First-principles data

Crystal & Symmetry & Case & measured & Functional & Remark & Result \\
\hline
orthorhombic Cd$_{4}$SSe$_{3}$ & Pmm2, #25 & neutral F interstitial ($\mathrm{F_{i}}$), periodic cell with 32 atoms & - & SOGGA & - & calculated largest energy gap near the Fermi level 0.664 eV; calculated HOMO-LUMO energy gap ΔE$_{HL}$ 0.000 eV \\
hexagonal KAs$_{4}$O$_{6}$Br & P6/mmm, #191 & neutral Br self-interstitial ($\mathrm{Br_{i}}$), periodic cell with 36 atoms & - & HSE06 & - & calculated largest energy gap near the Fermi level 2.627 eV; calculated HOMO-LUMO energy gap ΔE$_{HL}$ 1.505 eV; net magnetic moment of the simulation cell (spin only) 1 μB; largest atomic spin magnetic moment 0.396 μB \\
monoclinic Cu$_{2}$Ti$_{3}$O$_{8}$ & C2/m, #12 & neutral vacant Ti site ($\mathrm{Va_{Ti}}$) (site 2 of 2), periodic cell with 26 atoms & - & HSE06 & not the ground state & calculated largest energy gap near the Fermi level 1.180 eV; calculated HOMO-LUMO energy gap ΔE$_{HL}$ 0.845 eV; net magnetic moment of the simulation cell (spin only) 4 μB; largest atomic spin magnetic moment 0.973 μB \\
Rb2AcYSe4 & P2/m & As substituting for Se (next to 2 Ac, 3 Rb and 1 Y), 1 in 16 & - & DD-PBE0 & - & calculated largest energy gap near the Fermi level 1.429 eV; calculated HOMO-LUMO energy gap ΔE$_{HL}$ 1.402 eV; net magnetic moment of the simulation cell (spin only) 1 μB; largest atomic spin magnetic moment 0.333 μB \\
sillimanite (Al$_{2}$SiO$_{5}$) & - & Li substitutional on Al ($\mathrm{Li_{Al}}$) (4-fold site), 1-in-8 replacement & undoped Al2SiO5 (Pnma): band gap = 9.1 eV (single crystal, XPS valence edge plus core-level electron energy loss onset) & BEEF-vdW & - & calculated largest energy gap near the Fermi level 4.799 eV; calculated HOMO-LUMO energy gap ΔE$_{HL}$ 0.000 eV \\
Ge6SSe3Te2 & P1 & - & - & HSE06 & - & calculated largest energy gap near the Fermi level 0.751 eV; calculated HOMO-LUMO energy gap ΔE$_{HL}$ 0.751 eV \\
monoclinic Zn$_{6}$S$_{3}$Se$_{2}$Te & Cm, #8 & neutral vacant Zn site ($\mathrm{Va_{Zn}}$) (next to 1 S, 1 Se and 2 Te), periodic cell with 36 atoms & - & HSE06 & - & calculated largest energy gap near the Fermi level 1.393 eV; calculated HOMO-LUMO energy gap ΔE$_{HL}$ 1.393 eV \\
wurtzite-derived beryllium silicon nitride & - & - & - & DD-RSH-CAM & - & calculated largest energy gap near the Fermi level 7.630 eV; calculated HOMO-LUMO energy gap ΔE$_{HL}$ 7.630 eV \\
wolframite-type ScTaO4 & P2/c & Pt substituting for Sc, 25% Pt & - & LDA & doubtful: the moment doesn't fit the electron count, so bands are partly filled on this k-mesh & calculated largest energy gap near the Fermi level 1.178 eV; calculated HOMO-LUMO energy gap ΔE$_{HL}$ 0.000 eV \\
orthorhombic BaMgTe$_{2}$O$_{7}$ & Ama2, #40 & As substitutional on O ($\mathrm{As_{O}}$) (site 1 of 5), 1-in-28 replacement & - & HSE06 & - & calculated largest energy gap near the Fermi level 1.811 eV; calculated HOMO-LUMO energy gap ΔE$_{HL}$ 1.811 eV; net magnetic moment of the simulation cell (spin only) 1 μB; largest atomic spin magnetic moment 0.492 μB \\
triclinic Na$_{2}$H$_{4}$NiSe$_{2}$O$_{10}$ & P-1, #2 & N substitutional on O ($\mathrm{N_{O}}$) (site 4 of 5), 1-in-20 replacement & - & DD-r2SCANH & - & calculated largest energy gap near the Fermi level 4.969 eV; calculated HOMO-LUMO energy gap ΔE$_{HL}$ 4.969 eV; net magnetic moment of the simulation cell (spin only) 5 μB; largest atomic spin magnetic moment 1.824 μB \\
monoclinic Ge$_{4}$SSe$_{3}$ & Pm, #6 & neutral Se self-interstitial ($\mathrm{Se_{i}}$), periodic cell with 32 atoms & GeS0.25Se0.75 (alloy, Pnma): band gap = 1.27 eV (nanostructure, diffuse reflectance) & optB88-vdW & - & calculated largest energy gap near the Fermi level 0.937 eV; calculated HOMO-LUMO energy gap ΔE$_{HL}$ 0.937 eV \\